Computed values

| formula | space group | theory | volume [Å³/atom] | experiment |
|---|---|---|---|---|
| rhombohedral FeF₃ | R3 | r2SCAN+U | 12 | FeF3 (R-3c): volume 12.98 Å³/atom (diffraction) |
| orthorhombic TlAuS | Pnma | r2SCAN+rVV10 | 25 | - |
| trüstedtite (Ni₃Se₄) | - | r2SCAN+rVV10 | 17 | Ni3Se4 (C2/m): volume 16.79 Å³/atom (diffraction) |
| hexagonal LiZnSb | P63mc | DFT-PBE | 21 | - |
| hexagonal ZrAl | P6mm | DFT-r2SCAN | 19 | - |
| CsCrS2 | Immm | r2SCAN+rVV10 | 29 | - |
| monoclinic RbAgBr₃ | C2/m | r2SCAN+rVV10 | 30 | - |
| tetragonal Li₃CuO₃ | P4₂/mnm | DFT-r2SCAN | 10 | - |